CaIr2As2 (space group I4/mmm)
functional: r2SCAN
lowest optical-branch frequency at the BZ center (negative for an imaginary mode): 95.82 cm⁻¹

N<sub>2</sub>ScY (space group No. 59), +1.5% biaxial strain in the (001) plane, other dimensions held
functional: r2SCAN
⟨d<sub>NN</sub>⟩: 2.328 Å
minimum first-shell distance around Sc: 2.287 Å
maximum distance from Sc to its first-shell neighbors: 2.404 Å

LiLaNI (space group R3m)
functional: PBEsol
lowest optical-branch frequency at the BZ center (negative for an imaginary mode): 54.78 cm⁻¹
direction-averaged optical dielectric constant: 6.096
κ<sub>l</sub>,avg (300 K): 2.797 W/(m·K)
in-plane (⊥ c) lattice thermal conductivity at 300 K: 3.659 W/(m·K)
c-axis lattice thermal conductivity at 300 K: 1.073 W/(m·K)
isotropic average of the lattice thermal conductivity tensor at 300 K in the absence of isotopic disorder: 2.799 W/(m·K)

CaLaO<sub>6</sub>SrTa (space group No. 8)
functional: HSE06
lowest optical-branch frequency at the BZ center (negative for an imaginary mode): 32.00 cm⁻¹

AuCsPRb (space group No. 11)
functional: PBEsol
Debye temperature derived from elastic moduli: 121.9 K

Br<sub>4</sub>I<sub>2</sub>Rb<sub>2</sub>Te (space group No. 87)
functional: HSE06
electron band mass: 0.57 m_e

NiRuW<sub>2</sub> (space group No. 123)
functional: PET-OMat-S (machine-learned potential)
incompressibility: 275 GPa

NaSbTe2 (space group C2/m)
functional: r2SCAN
remark: doubtful
direction-averaged optical dielectric constant: 13.97
long-wavelength refractive index n<sub>∞</sub> averaged over polarisation directions: 3.738

AlIn<sub>2</sub>N<sub>3</sub> (space group No. 164), +0.8% biaxial strain in the (0001) plane
functional: TASK
theoretical E<sub>gap</sub>: 2.01 eV

Mo2AsP (space group Pmc21)
functional: AM05
atomic volume: 14.9 Å3/atom

Ag2Al2Se3Te (space group C2)
functional: r2SCAN
direction-averaged optical dielectric constant: 6.492
long-wavelength refractive index n<sub>∞</sub> averaged over polarisation directions: 2.548

ZrRuCu2 (space group P4/mmm)
functional: vdW-DF-cx
atomic volume: 14.3 Å3/atom

AsBa<sub>4</sub>BiSb<sub>2</sub>Zn<sub>2</sub> (space group No. 6)
functional: PBEsol
lowest optical-branch frequency at the BZ center (negative for an imaginary mode): 42.63 cm⁻¹

MgNi2Sb (space group Fm-3m)
functional: WC
atomic volume: 14.1 Å3/atom
measured: volume = 13.84 Å³/atom (diffraction)

RuPtGeSi (space group Pmc21)
functional: MACE-MPA-0 (machine-learned potential)
E<sub>form</sub>: -0.51 eV atom⁻¹

Al<sub>2</sub>InMn (space group No. 139)
functional: PBEsol
lowest optical-branch frequency at the BZ center (negative for an imaginary mode): 111.0 cm⁻¹

CrCuTa<sub>2</sub> (space group No. 225)
functional: r2SCAN
atomic volume: 14.8 Å3/atom

MoNiTi<sub>4</sub> (space group No. 123)
functional: PBEsol+DMFT
largest lasting magnetic moment of any d shell in the paramagnetic regime: 0.226 μ_B
largest instantaneous d-electron local moment: 1.757 μ_B
quasiparticle mass enhancement 1/Z: 1.212

MgZn2S3 (space group P3m1)
functional: PBEsol
Debye temperature derived from elastic moduli: 340.8 K

Br<sub>4</sub>ClIIn<sub>4</sub>Rb<sub>2</sub> (space group No. 65)
functional: mBEEF
directional harmonic mean hole mass ⟨1/m<sub>h</sub>*⟩⁻¹: 0.673 m_e

AgAuAlGaSe4 (space group I-4)
functional: HISS+SOC
electron band mass: 0.13 m_e

GeSiSn (space group No. 12), -1.6% biaxial strain in the (100) plane
functional: rev-vdW-DF2
density of states N(E) averaged over approximately E<sub>F</sub> ± 0.2 eV: 0.037 states/eV per atom

Al<sub>3</sub>GaS<sub>2</sub>Se<sub>2</sub> (space group No. 6)
functional: SCAN+rVV10
electron band mass: 0.45 m_e

3C-CSi, +4.5% biaxial strain in the (111) plane, other dimensions held
functional: HSE06+BSE
refractive index n at 589 nm with electron-hole interaction: 2.839
measured: unstrained CSi (3C, F-43m): refractive index = 2.6916 (at 498 nm)